Calculated properties

MACE-MPA-0 (machine-learned potential) run on TiTaCo3Al3 (Pmm2), at 4.5 GPa finished: average volume per atom = 13.2 A^3/atom
PET-OMat-S (machine-learned potential) run on trigonal EuAl2Si2 (P-3m1) finished: average volume per atom = 21.5 A^3/atom; vs measured: volume = 21.98 Å³/atom (293 K, diffraction)
DFT-LDA run on rhombohedral ordered Mg0.2Zn0.8S (R3m), under 4 GPa pressure finished: dilatation ΔV/V = -4.418 %
GFN1-xTB (tight binding) run on PbSe, two-dimensional structure, uniaxially strained in-plane by -1%, normal to a shortest lattice vector finished: lowest optical phonon frequency at Γ (imaginary shown as negative) = 42.69 cm^-1